DFT results

* Sr2AgSi (Amm2, #38): rev-vdW-DF2 volume 29.9 Å³/atom
* Rb2PdSe2 (Immm, #71): r²SCAN volume 29.6 Å³/atom
* PtAl6 (C2/m): MACE-MPA-0 (machine-learned potential) volume 15.8 Å³/atom
* CsRb3N6I2 (P4, #75): r²SCAN volume 27.6 Å³/atom
* Al2ZnGeN4 (I-4): LDA volume 10.5 Å³/atom
* Ta2V3Co (R-3m, #166): LDA volume 13.6 Å³/atom
* TaNbRu6 (P4/mmm, #123): HSE06 volume 14.3 Å³/atom
* Mg2YN (R-3m, #166): r²SCAN volume 19.1 Å³/atom
* Pd5PtCu2 (I4/mmm, #139): PET-OMat-S (machine-learned potential) volume 14.5 Å³/atom
* In5P4Sb (Imm2): r²SCAN volume 27.4 Å³/atom
* GaAl2As3 (P3m1, #156): BLYP volume 25.0 Å³/atom
* Si4GePd3 (R3, #146): rMS-RPBEl volume 15.0 Å³/atom
* CrGeN2 (P63/mmc, #194): r²SCAN volume 10.1 Å³/atom
* Zr3Rh2AuAl3 (P-62m, #189): vdW-DF-cx volume 17.6 Å³/atom
* Pb5S3Te2 (I-4m2, #119): MACE-MPA-0 (machine-learned potential) volume 37.0 Å³/atom
* cadmium selenide (Fm-3m, #225): MS-B86bl volume 23.3 Å³/atom; vs measured: CdSe (P63mc): volume = 28.05 Å³/atom (diffraction)